Computed values

r2SCAN-D4//ωB97X-D3(BJ) gives the gas-phase ion-pair formation e⁻ + GeMe3(NH2) → GeMe3⁺ + NH2⁻ + e⁻ (remark: not checked against measurements) a thermochemical threshold energy at 0 K of 9.38 eV.
DFT-r2SCAN predicts that an O atom (bonded to 2 Ga and 1 Zn; 3.31 Å from the defect) at interstitial H (charge -1; as H on metal; nearest metals Zn at 1.6 Å, Zn at 1.8 Å, In at 2.7 Å, Zn at 3.2 Å and Zn at 3.6 Å) in amorphous InGaZnO4 (cooled at 270 K/ps) (remark: not checked against measurements; a learned potential made the glass; the structure isn't a minimum in HSE06; usually not the lowest form at this charge; without the cell's charged background, about 0.2 eV higher per unit of positive charge; with the core hole its sign may differ) has an initial-state O 1s binding-energy shift (relative to its element's mean in the defect-free film) of -0.56 eV and an initial-state O 1s binding-energy shift (relative to the same atom without the defect) of -0.17 eV.
scalar-relativistic r2SCAN gives the beryllium–carbon neutral-atom pair in isolation (sign convention: + for a positive C end, state: lowest found) a dipole moment (0.6 Å apart) of -2.46 D, a dipole moment (0.7 Å apart) of -2.64 D, a dipole moment (0.8 Å apart) of -2.58 D, a dipole moment (0.9 Å apart) of -2.51 D, a dipole moment (1 Å apart) of -2.58 D and a dipole moment (1.1 Å apart) of -4.03 D.
RPBE//rev-vdW-DF2 predicts that Al(CH3)2 adsorbed on Al-terminated θ-CuAl2(001) precovered with 2.2 acac per nm² (1.83 nm² cell, acac: acetylacetonate) (remark: the same calculation in rev-vdW-DF2 missed its lab check on clean surfaces; the surface itself rearranges; the layer has a lower arrangement that the search missed) has a formation energy (against Al(s), CH4(g) and H2(g)) of 1.99 eV.
r2SCAN+rVV10 gives Ru(EtCp)2 adsorbed on bare Cu(111) (coverage 0.67 × 10¹⁴ cm⁻², molecular state) a net Bader charge on the adsorbate of 0.02 e and a work function change on adsorption of -0.89 eV.
LAK gives vacant O site in a stack of non-crystalline Al2O3 between Pt(111) contacts (at interface 2, 2.2 Å away from the last atomic plane of the electrode, bonded to 2×Al and 1×Pt, 9.9×10¹³ cm⁻²) (remark: one site in one model; another form of the defect shifts it differently; run without spin; only its sign was checked against measurements) a shift of the electron barrier (positive if the effective work function rises) of -0.52 eV.
r2SCAN+rVV10 gives a shorted capacitor of polar (Pca21) ZrO2 (001) between RhAl(110) electrodes (8 cation planes thick, CsCl-type RhAl strained to fit the film, abrupt single-domain model, polarization counted from cubic fluorite) (remark: this method missed its lab check; includes any change in the interface's bonding) a change in the electron barrier on polarization switching (pointing away from the electrode minus toward it) of -0.24 eV, a change in the electron barrier on polarization switching (pointing away from the electrode minus toward it, scaled to a thick film) of -0.21 eV and an effective screening length of -0.018 Å.
LC-ωPBE-D3(BJ)/SMD//B3LYP-D4 predicts that the aqueous oxidation of the Si-Si bond of Si(OH)-Si at a corner of a ten-atom cage cut from silicon and capped with H, as on a (111) face (a cluster model of silicon) by HO2⁻ (3 additional explicit water molecules, 1 M etchant, stepwise oxidation) (remark: this method missed its lab check) has a Gibbs energy barrier at 25 °C (largest rise from the reactants or any minimum reached first) of 51.0 kJ/mol and a log10 of the Eyring rate per bond in s⁻¹ (25 °C, 1 mol/L of etchant) of 3.9.
LAK on r2SCAN geometries predicts that an O atom (neighbours Ga at 1.94 Å (which has 3 O), Zn at 1.98 Å (4 O), Ga at 2.08 Å (5 O), In at 2.22 Å (5 O); 2.76 Å from the defect) at an O vacancy (charge +1; the missing O was bonded to 1 Ga and 3 Zn; nearest metals Ga at 1.7 Å, Zn at 1.7 Å, Zn at 2.2 Å, Zn at 2.6 Å and Zn at 2.9 Å) in amorphous In-Ga-Zn oxide (In:Ga:Zn = 1:1:4) (remark: a learned potential made the glass; this form is never the stable one in HSE06) has a net s spin on the atom (in its PAW sphere) of 0.003 electrons and a net p spin on the atom (in its PAW sphere) of 0.048 electrons.
DFT-HSE06 predicts that a Si dangling bond (backed by three N) near the interface of Si3N4 on the polar faces of Al0.25Ga0.75N (5.1 Å into the amorphous Si3N4 from interface 2, the N face, (000-1), of Al0.25Ga0.75N against Si3N4, Fermi level at the VBM of Al0.25Ga0.75N, against H2 molecules) (remark: one site in one model; not checked against measurements) has a formation energy from the H-passivated site (charge +1) of -0.11 eV, a formation energy from the H-passivated site (charge 0) of 1.73 eV and a formation energy from the H-passivated site (charge -1) of 4.90 eV.
transition-state theory on HSE06-D3(BJ)//r2SCAN+rVV10 predicts that tricarbonyl(trimethylenemethane)ruthenium adsorbed on a full inhibitor layer of trimethoxy(propyl)silane (bound by Si(nPr)(OMe)3 + H* → SiC5H13O2* + CH4O; 1.6 per nm²) on a-Ta2O5 with an OH site density of 4.7 sites/nm² (supercell area of 1.27 nm²) (remark: not checked against measurements; one patch of a glass that a learned potential made; the slab has a lower form; with estimated vibrations) has a Arrhenius activation energy of molecular desorption (250 °C) of 0.63 eV, a log10 of the rate constant of molecular desorption in s⁻¹ (150 °C) of 10.0, a log10 of the rate constant of molecular desorption in s⁻¹ (250 °C) of 11.5 and a log10 of the rate constant of molecular desorption in s⁻¹ (350 °C) of 12.4.
DFT-r2SCAN gives an interstitial H2 molecule in amorphous In-Ga-Zn oxide (In:Ga:Zn = 3:1:2) (remark: a learned potential made the glass; not checked against measurements) a standard deviation over sites beside voids of the lowest single-hop barrier (charge 0, from H2 to one H on metal and a hydroxyl) of 0.25 eV and a standard deviation over sites beside voids of the lowest single-hop barrier (charge 0, H2 moves to another place) of 0.45 eV.
r2SCAN with HSE06 band edges predicts that a substitutional nickel impurity at the zinc site in zinc(II) selenide (under the most favourable growth conditions for the dopant, Δμ_Ni = -0.33 eV and Δμ_Zn = -1.31 eV relative to the elemental phases) (remark: not checked against measurements) has a formation energy with Fermi level at valence band top (charge +1) of 0.18 eV, a formation energy with Fermi level at valence band top (charge 0) of 0.46 eV, a formation energy with Fermi level at valence band top (charge -1) of 2.29 eV, a formation energy with Fermi level at valence band top (charge -2) of 5.49 eV and a formation energy with Fermi level in mid gap of 0.46 eV.
DFT-HSE06 gives a substitutional cobalt impurity at the gallium site in monoclinic gallium(III) oxide (neutral defect on the octahedrally coordinated Ga site) an on-site force constant of Co (softest direction) of 26.3 eV/Å², an on-site force constant of Co (intermediate direction) of 29.7 eV/Å² and an on-site force constant of Co (stiffest direction) of 29.7 eV/Å².
DFT-HSE06 gives interstitial vanadium inside the layer in free-standing monolayer 2H-WSe2 a highest stable charge of 1 e and a lowest stable charge of 0.00 e.
rev-vdW-DF2 gives NHNH adsorbed on O-precovered Ru(0001) with 11.8 O atoms per nm² (A = 1.02 nm²) a shortest bond from adsorbate N to surface Ru of 2.05 Å, a N-H bond length within the adsorbate of 1.03 Å and a N-N bond length within the adsorbate of 1.37 Å.
r2SCAN+rVV10 gives Mg-doped polar orthorhombic HfO2 (Pca2₁) with Mg on 3.12% of cation sites and charge-compensating vacancies on 1.56% of O sites ((111) film, -3% biaxial strain, one Hf31MgO63 SQS) (remark: not checked against measurements) a calculated band gap (counting any defect levels) of 4.23 eV.
LC-ωPBE-D3(BJ)/SMD//B3LYP-D4 gives hydrolytic cleavage of the germanium–silicon bond of the SiGe model compound GeH2(SiH3)-SiH3 by H2O in an aqueous medium (+3 explicit H2O, pure H2O, direct, no adduct) (remark: this method missed its lab check; in ωB97M-V/SMD it lies below a neighboring minimum, so is no barrier from that side) a Gibbs energy of the second transition state relative to the separated reactants (2 H transfers, 25 °C) of 190.1 kJ/mol.
r2SCAN+rVV10 on rescaled rev-vdW-DF2 geometries gives B_Si in RhSi(011) (MnP type, Si termination, depth 4.2 Å) (unit cell with b < a < c) (remark: the same calculation in rev-vdW-DF2 missed its lab check on pure metals) a substitution energy (B taken from gaseous BH3 minus 3/2 H2, Si returned to solid Si) of 0.94 eV.
DFT-r2SCAN gives Zn2CaSi2 in I4/mmm a lattice constant a of 4.202 Å and a lattice constant c of 10.128 Å. In the lab, it shows a = 4.173, c = 10.576 Å (single crystal, single-crystal X-ray diffraction).
HISS gives a substitutional lutetium impurity at the hafnium site in baddeleyite-type hafnia (total magnetic moment 2 μB for q = +1 and 1 μB for q = 0) (remark: the same atoms are lower as another defect; the host also self-traps holes; from an extrapolated curve; such barriers missed their lab check, and real ones can be far lower) a classical capture barrier from the configuration-coordinate curves (hole capture at charge 0) of 0.05 eV and a Marcus capture barrier (hole capture at charge 0) of 0.05 eV.
DFT-PBEsol predicts that IrTe2 in P-3m1 (r2SCAN structure) (remark: without dispersion, so weakly bound layers or chains may lie too far apart) has a product ρλ of resistivity and mean free path (constant mean free path, along a) of 11.5 ×10⁻¹⁶ Ω m², a product ρλ of resistivity and mean free path (constant mean free path, along c) of 22.7 ×10⁻¹⁶ Ω m² and a product ρλ of resistivity and mean free path (constant mean free path, from the conductivity's mean over directions) of 13.8 ×10⁻¹⁶ Ω m².
DFT (LDA) predicts that monoclinic P21/c ZrO2 doped with 25% Ge on the cation sites (cell and ions relaxed to zero stress, single Zr24Ge8O64 SQS cell) (remark: not checked against measurements; the monoclinic phase is strongly distorted) has a mean optical permittivity of 5.17.
DFT-r2SCAN gives indium(III) phosphide in F-43m (under uniaxial tension along [211], all other stress components relaxed) a shortest In-P distance (among the unstrained crystal's neighbours, at the highest stress) of 2.55 Å and a longest In-P distance (among the unstrained crystal's neighbours, at the highest stress) of 2.93 Å.
transition-state theory on optB88-vdW//r2SCAN+rVV10 gives H2O adsorbed on a full inhibitor layer of (dimethylamino)trimethylsilane (bound by SiMe3(NMe2) + H* → SiC3H9* + C2H7N; 2.8 per nm²) on a-SiO2 with an OH site density of 4.1 sites/nm² (supercell area of 1.45 nm²) (remark: r2SCAN+rVV10 missed its lab check on layers' densities and losses; one patch of a glass that a learned potential made; the slab has a lower form) a Arrhenius activation energy of molecular desorption (250 °C) of 0.46 eV, a log10 of the rate constant of molecular desorption in s⁻¹ (150 °C) of 9.8, a log10 of the rate constant of molecular desorption in s⁻¹ (250 °C) of 10.9, a log10 of the rate constant of molecular desorption in s⁻¹ (350 °C) of 11.6 and a log10 of the rate constant of molecular desorption in s⁻¹ (450 °C) of 12.1.
rev-vdW-DF2//r2SCAN+rVV10 predicts that the reaction SiMe3(NMe2) → SiMe3* + NMe2* (dissociative adsorption) on bare TiN(100) (1.16 nm² cell) (remark: r2SCAN+rVV10 missed its lab check on barriers; a lower path may exist; its electronic state is in doubt) has an activation barrier (from the adsorbed state) of 1.24 eV and an overall barrier (largest rise from any state to a later one) of 1.24 eV.
PBEsol + Boltzmann transport with a constant mean free path gives SrRu4Sb12 in Im-3 (r2SCAN structure) (remark: the same calculation in r2SCAN missed its lab check; may not be converged) an ordinary weak-field Hall coefficient at 295 K (negative if electron-like) of 11.4 ×10⁻¹⁰ m³/C.
r2SCAN+rVV10 predicts that one Pd atom on suspended single-layer 1H-MoS2 containing one Mo vacancy (remark: not checked against measurements; a trap on the path costs more to leave; leaving the opening costs more) has a barrier to pass through the sheet from where it lands of 0.00 eV.
B2GP-PLYP-D3(BJ)//ωB97X-D3(BJ) predicts that dissociative electron capture by gaseous SiHBr2I to give SiHBrI⁻ and atomic bromine (remark: not checked against measurements) has a thermochemical threshold energy at 0 K of 1.17 eV.
DFT-HSE06 predicts that a V_O centre in the near-interface region of the Al2O3/4H-SiC(0001) system (0.5 Å into the amorphous Al2O3 from interface 2, the C face, (000-1), of 4H-SiC against Al2O3, at a site bonded to 1 Al + 1 C, Fermi level at the VBM of 4H-SiC, against O2 molecules) (remark: one site in one model; not checked against measurements) has a formation energy (charge +1) of 2.48 eV and a formation energy (charge 0) of 2.51 eV.
r2SCAN+rVV10 predicts that the removal of one surface atom as ZnCl2(g) on initially bare wurtzite ZnO(10-10) after substituting 2 Cl for each of 6.0 O per nm² (cell area 1.34 nm²) (remark: not checked against measurements; an upper bound) has a removal energy (at the easiest site found, with any ligands taken from the surface) of 2.76 eV.
r2SCAN+rVV10 predicts that one Ga atom on free-standing monolayer 1H-MoS2 with Nb in place of one Mo (where it lands, in a periodic sheet of 81 atoms) has a highest filled level relative to the vacuum (on the atom's side) of -5.85 eV and a lowest empty level relative to the vacuum (on the atom's side) of -4.11 eV.